Simulation summary

Within HSE06, the (11-20) surface of SrAlSiH (space group P3m1) (4.2 Å film) is found to have a calculated band gap of 0.99 eV. As measured, bulk SrAlSiH (P3m1) has a band gap of 0.63 eV (powder, optical absorption).
Ca3In2As4 (space group C2/m) was studied in M06-2X, where its calculated band gap equals 3.11 eV.
Within HSE06, the (1 1 0) surface of BiGaSe3 (space group P2_1/m) (13.9 Å film) is found to have a calculated band gap of 1.72 eV.
Within HSE06, the (1 1 1) surface of Cu3Au-type ZrPt3 (4.6 Å film) is found to have a calculated band gap of 0.00 eV.
Within rMS-RPBEl, H2InPO5 (space group P-1) is found to have a calculated band gap of 4.14 eV.
The (11-20) surface of LaAuAs (space group P3m1) (11.0 Å film) was studied in HSE06, where its calculated band gap equals 0.00 eV.
The (1 1 0) surface of Y4TaN5 (space group I4) (10.5 Å film) was studied in HSEsol, where its calculated band gap equals 0.00 eV.
The (1 1 0) surface of MnCo5 (space group P4/mmm) (3.4 Å film) was studied in r2SCAN, where its calculated band gap equals 0.00 eV.